DFT results

[hybrid DFT (HSE06)] InB3P2Sb2 in P3m1, trigonal: atomic volume = 18 A^3/atom
[DFT (r2SCAN)] Rh2AuGe in P4/mmm, tetragonal: atomic volume = 15 A^3/atom
[r2SCAN+D3(BJ)] RhAlBr6 in C2, monoclinic: atomic volume = 27 A^3/atom
[hybrid DFT (HSE06)] delafossite silver aluminate in R-3m, rhombohedral: atomic volume = 11 A^3/atom; vs experimental value: AgAlO2 (P63/mmc): volume 11.09 Å³/atom (diffraction)
[DFT (PBEsol)] VTa in Cmmm, orthorhombic: atomic volume = 15 A^3/atom
[DFT-LDA] MgHfPd2 in Fm-3m, cubic: atomic volume = 16 A^3/atom
[SCAN+rVV10] BiSb3Se6 in Pm: atomic volume = 28 A^3/atom
[rigid-ion Morse (force field)] TiGeO4 in P-42_1m, tetragonal: atomic volume = 10 A^3/atom
[DFT (r2SCAN)] BaB2PbO6 in R-3, rhombohedral: atomic volume = 14 A^3/atom
[PET-OMAD-S (machine-learned potential)] bismuth scandate (BiScO3) in R3c, rhombohedral: atomic volume = 13 A^3/atom; vs experimental value: BiScO3 (C2): volume 13.73 Å³/atom (diffraction)
[hybrid DFT (HSE06)] Cs2SrCaI6 in Fm-3m, cubic: atomic volume = 51 A^3/atom
[HISS] W7Ir in C2/m, monoclinic: atomic volume = 16 A^3/atom
[BLYP] CaZn in Pm-3m: atomic volume = 25 A^3/atom
[SevenNet-l3i5 (machine-learned potential)] BeNa2I3Br in Cm, monoclinic: atomic volume = 38 A^3/atom
[hybrid DFT (HSE06)] eta-AuSn4 in Ccce, orthorhombic: atomic volume = 25 A^3/atom; vs experimental value: AuSn4 (Aea2): volume 24.84 Å³/atom (diffraction)
[PET-OMat-S (machine-learned potential)] zinc-blende cadmium selenide, -3% isotropic strain within the (110) plane: atomic volume = 29 A^3/atom; vs experimental value: unstrained CdSe (P63mc): volume 28.05 Å³/atom (diffraction)
[PET-OMAD-S (machine-learned potential)] TlHfS2Cl in P2_1/m, monoclinic, ε_[010] = -3%, uniaxial: atomic volume = 25 A^3/atom
[rVV10] PtSeSO8 in Cm: atomic volume = 14 A^3/atom
[PET-OMat-S (machine-learned potential)] Pb4CdSTe4 in R-3m: atomic volume = 32 A^3/atom
[DFT (PBEsol)] Na3Cu2AuC6 in C2/m, monoclinic: atomic volume = 17 A^3/atom
[r2SCAN+rVV10] Zn4TeS3 in Pm, monoclinic: atomic volume = 22 A^3/atom
[TM] potassium hexafluorotantalate (KTaF6) in Fm-3m, cubic: atomic volume = 23 A^3/atom
[DFT (r2SCAN)] wurtzite GaN in P63mc, +1.2% uniaxial strain along [1-100]: atomic volume = 12 A^3/atom; vs experimental value: unstrained GaN (P63mc): volume 11.52 Å³/atom (diffraction)
[HSE06+D3(BJ)] Ca3Sb2S4Te2 in R-3m, rhombohedral, +1.5% isotropic strain within the (0001) plane: atomic volume = 25 A^3/atom